MS-B86bl predicts that Ag3PTe2S2 (Pc) has a calculated VBM–CBM gap of 0.97 eV.
GAM predicts that Pb6CdSnS8 (P2/m) (remark: doubtful: it includes the strain energy of another functional's geometry) has a formation enthalpy of -0.38 eV atom⁻¹.
r²SCAN+rVV10 gives Hf3RhNi2Al3 (P-62m, No. 189) a mean density of states in a window of roughly ±0.2 eV centred on E_F of 0.483 states/eV per atom.
GGA-PBEsol predicts that YCoGe (P63/mmc, No. 194) has a ρ of 7.008 g/cc, a mean nearest-neighbour distance of 2.579 Å, a unit-cell edge length a of 4.129 Å, a c lattice constant of 7.078 Å and an average Y-site bond length (14 nearest neighbors) of 3.050 Å.
GGA-PBEsol predicts that Bi2WO6 (Aea2, No. 41) has a formation enthalpy of -1.79 eV atom⁻¹. As measured, Bi2WO6 (Pca21) has a formation enthalpy of -1441 kJ/mol (oxide-melt solution calorimetry).
r²SCAN+D3(BJ) predicts that PdNb2S6 (C2/m, No. 12) has a unit-cell edge length a of 11.80 Å, a b-axis length of 3.276 Å, a c lattice constant of 9.940 Å, a ρ of 4.640 g/cc, a mean nearest-neighbour distance of 2.399 Å and a lattice angle β of the conventional cell of 115.5 °.
MACE-MPA-0 (machine-learned potential) predicts that CoPtAs (P4/nmm, No. 129) has a V/N of 14.0 A^3/atom.
DFT-LDA predicts that C12H24P2Te2 (P-1, No. 2) (remark: doubtful: it includes the strain energy of another functional's geometry) has a formation enthalpy of -0.15 eV atom⁻¹.
TM predicts that Y4Ir3Au (P4/mmm, No. 123) (remark: doubtful) has a mean density of states in a window of roughly ±0.2 eV centred on E_F of 0.427 states/eV per atom.
GGA-PBEsol predicts that Ni3Ga (I4/mmm) (-1.5% uniaxial strain along [110]) has a calculated VBM–CBM gap of 0.00 eV. In experiments on unstrained Ni3Ga (Cu3Au type, Pm-3m), the band gap is 0 eV (a metal, no gap).
sX-LDA gives Ba2LaTaO6 (P21/c) a calculated VBM–CBM gap of 4.73 eV.
AM05 gives Ag2SnSbSe4 (P2/m, No. 10) (using the Ag2SnSbTe4 cell parameters) a mean density of states in a window of roughly ±0.2 eV centred on E_F of 0.302 states/eV per atom.